Calculated properties

Formula & Space group & Case & experimental value & Theory & Remark & Result \\
\hline
TiV$_{2}$CrC$_{4}$ & R3m & - & - & DFT (PBEsol) & - & average DOS within approximately ±0.2 eV of the Fermi level 0.497 states/eV per atom \\
Mn$_{2}$CoNi$_{9}$ & P4/mmm & - & - & TM & doubtful: it includes the strain energy of another functional's geometry & ΔE$_{f}$ -0.09 eV/atom \\
CaSnCl$_{4}$ & C2/m & - & - & rev-vdW-DF2 & - & effective mass of electrons 0.86 m_0 \\
ordered Ga$_{0.4}$Al$_{0.6}$N & Imm2 & - & - & DFT (r2SCAN) & doubtful & m$_{h}$* (harmonic average over directions) 0.878 m_0 \\
Al4PAs3 & Amm2 & - & - & WC & - & bulk modulus 76 GPa \\
Sc$_{4}$Sb$_{2}$SiP & P$\bar{3}$m1 & - & - & DFT (PBEsol) & without LO-TO splitting & highest-frequency Γ mode without LO–TO splitting 336 cm^-1 \\
NiAgF$_{4}$ & Cmmm & - & - & DFT (PBEsol) & - & lowest q = 0 optical phonon frequency ν$_{opt}$ (minus sign if imaginary) 48.11 cm^-1 \\
In2Al2NAs3 & Pmm2 & on the lattice of In2Al2NP3 & - & MS1 & - & average DOS within approximately ±0.2 eV of the Fermi level 0.023 states/eV per atom \\
Hf$_{3}$PtS$_{8}$ & P$\bar{3}$m1 & - & - & PET-MAD-S 1.6+D3(BJ) (machine-learned potential) & - & ΔE$_{f}$ -1.56 eV/atom \\
VAu$_{4}$ & C2/m & under biaxial strain of +2% in the (100) plane & unstrained VAu4 (I4/m): ordered moment 1 μB (for V, pulsed-field magnetization) & hybrid DFT (HSE06) & - & average DOS within approximately ±0.4 eV of the Fermi level 0.233 states/eV per atom; largest atomic spin magnetic moment 2.567 Bohr magnetons; strain energy per atom 5.847 meV per atom; mean biaxial stress (tension positive) 2.711 GPa \\
SrMnF$_{6}$ & P312 & in the CaMnF$_{6}$ lattice & - & DFT (PBEsol) & doubtful: the differences between the cells may be largely numerical noise or rounding & local orbital moment on the most magnetic species -0.024 Bohr magnetons \\
CoPtAuAgSn$_{4}$ & Cm & - & - & hybrid DFT (HSE06) & - & computed bandgap 0.00 eV \\
HfRhP & Pnma & +3% biaxial strain in the (001) plane & - & DFT (PBEsol) & - & strain energy per atom 30.78 meV per atom; mean biaxial stress (tension positive) 10.66 GPa \\
PtNi$_{2}$Si$_{4}$ & R$\bar{3}$m & - & - & hybrid DFT (HSE06) & - & bulk modulus 182 GPa \\
lithium niobite (LiNbO$_{2}$) & - & uniaxially strained by -3.6% along [11$\bar{2}$0] & - & SevenNet-0 (machine-learned potential) & - & strain energy per atom 7.503 meV per atom; longitudinal stress in uniaxial tension (+) or compression (−) -6.885 GPa \\
ordered Mg$_{0.4}$Cd$_{0.2}$Zn$_{0.4}$Se & I$\bar{4}$m2 & uniaxially strained by +2.4% along [100] & - & DFT (r2SCAN) & - & m$_{h}$* (harmonic average over directions) 0.466 m_0; strain energy per atom 2.528 meV per atom; longitudinal stress in uniaxial tension (+) or compression (−) 1.368 GPa \\
IrCuHgGa & I$\bar{4}$m2 & - & - & DFT (PBEsol) & - & ΔE$_{f}$ 0.09 eV/atom \\
In$_{2}$Sb$_{5}$ & R$\bar{3}$m & - & - & DFT (PBEsol) & - & volume per atom 26.2 A^3/atom \\
CaPd$_{3}$B & Pm$\bar{3}$m & - & - & DFT (r2SCAN) & - & average DOS within approximately ±0.2 eV of the Fermi level 0.683 states/eV per atom; elastic constant C$_{11}$ 198.7 GPa; elastic constant C$_{12}$ 100.8 GPa; elastic constant C$_{44}$ -5.48 GPa \\
C$_{22}$H$_{15}$F$_{2}$O$_{6}$P & P1 & - & - & rVV10 & without LO-TO splitting & highest-frequency Γ mode without LO–TO splitting 3149 cm^-1 \\
Hf2RuNiBi2 & I-42d & - & - & hybrid DFT (HSE06) & - & volume per atom 20.7 A^3/atom \\
Na3LaAs2 & P-3m1 & - & - & DFT-LDA & - & ΔE$_{f}$ -0.75 eV/atom \\
NdRh6Ge4 & P-6m2, no. 187 & at 4 GPa & - & DFT (r2SCAN) & - & average DOS within approximately ±0.4 eV of the Fermi level 0.386 states/eV per atom \\
K$_{2}$AgCl & Cmcm & strained +4.5% in shear between [001] and [100] & - & DFT-LDA & - & computed bandgap 0.00 eV \\
FePd2Ag & P4/mmm & - & - & DFT-LDA & - & average DOS within approximately ±0.2 eV of the Fermi level 0.714 states/eV per atom; mean Fermi speed 4.491 10⁵ m/s; spin polarisation near the Fermi level -54.66 %; largest atomic spin magnetic moment 2.809 Bohr magnetons; magnetocrystalline anisotropy energy (MAE, easy axis positive) -0.018 meV per atom; MAE density (easy axis if positive) -0.201 MJ/m³ \\
Mg2HgZn2Te5 & I-4m2 & - & - & PET-OMat-S+D3(BJ) (machine-learned potential) & - & bulk modulus 42 GPa \\
ZrSnSi$_{2}$O$_{8}$ & I$\bar{4}$ & under biaxial strain of +3% in the (001) plane & - & DFT (r2SCAN) & - & effective mass of electrons 0.51 m_0 \\
Cs$_{2}$SnCl$_{4}$I$_{2}$ & I4/mmm & - & - & DFT (PBEsol) & - & lowest q = 0 optical phonon frequency ν$_{opt}$ (minus sign if imaginary) 16.25 cm^-1; reflectance R at λ = 589 nm 14.29 %; n at 589 nm 2.188; extinction coefficient at 589 nm 0.219; n at 193 nm 2.172; extinction coefficient at 193 nm 0.998 \\
CoNi$_{5}$ & C2/m & under biaxial strain of -2% in the (001) plane & - & DFT (PBEsol) & - & cell parameter a 4.155 Å; cell parameter along the b axis 7.192 Å; c-axis lattice parameter 4.277 Å; density 9.684 g/cm3; mean nearest-neighbour (NN) spacing 2.393 Å; distance from nickel to the closest atom in its first coordination shell 2.387 Å \\
Ge$_{2}$PN$_{3}$ & P2$_{1}$ & - & - & M11-L & - & m$_{h}$* (harmonic average over directions) 0.619 m_0; median photon energy hν for optical transitions 4.571 eV \\
Ni$_{2}$P & I4/mcm & - & - & DFT-LDA & - & average DOS within approximately ±0.2 eV of the Fermi level 0.582 states/eV per atom \\
YPtAu4 & F-43m & - & - & WC & - & ΔE$_{f}$ -0.40 eV/atom \\